Computed values

revPBE+D3(BJ) gives Ge<sub>3</sub>N<sub>4</sub> (germanium nitride) (space group No. 220) a calculated band gap of 1.79 eV. HSE06@PBE predicts that monoclinic zirconia has a calculated band gap of 5.58 eV. As measured, it has a band gap of 5.5 eV.